First-principles data

We ran r²SCAN on Be2 Se1 Te1 (I-42d, No. 122) and found that its total magnetic moment per atom is 0.00 μ_B/atom. In experiments on Ni0.75Pd0.25 (alloy, Fm-3m), the saturation moment per atom is 0.59 μB. We ran r²SCAN on Ni3Pd (I4/mmm) and found that its total magnetic moment per atom is 0.67 μ_B/atom. We ran r2SCAN+rVV10 on rock-salt ThC (Fm-3m) and found that its total magnetic moment per atom is 0.00 μ_B/atom. We ran r²SCAN on As2 Ca2 Mg1 Mn2 O2 (I4/mmm, No. 139) and found that its total magnetic moment per atom is 0.00 μ_B/atom. We ran r²SCAN on C4 Ga2 Ta1 V8 Zn3 (P-6m2, No. 187) and found that its total magnetic moment per atom is 0.00 μ_B/atom. We ran PBEsol on Ba9 O10 Sn1 (P21, No. 4) and found that its total magnetic moment per atom is 0.00 μ_B/atom. We ran PBEsol on Ir4BeZn2Ga (P4/mmm) and found that its total magnetic moment per atom is 0.00 μ_B/atom. When Ge1 O4 Pb1 (Pbcn, No. 60) is calculated with r²SCAN, the total magnetic moment per atom is 0.00 μ_B/atom. We ran PBEsol on Be1 Ge2 Ti3 Zr3 (P-62m, No. 189) and found that its total magnetic moment per atom is 0.00 μ_B/atom. We ran r²SCAN on As4 B1 Ga3 (I-42m, No. 121) and found that its total magnetic moment per atom is 0.00 μ_B/atom. When C1 Ge1 Lu1 Tc2 (Cmcm, No. 63) is calculated with r²SCAN, the total magnetic moment per atom is 0.00 μ_B/atom. We ran r²SCAN on In5 O12 Zn1 Zr2 (R3, No. 146) and found that its total magnetic moment per atom is 0.00 μ_B/atom.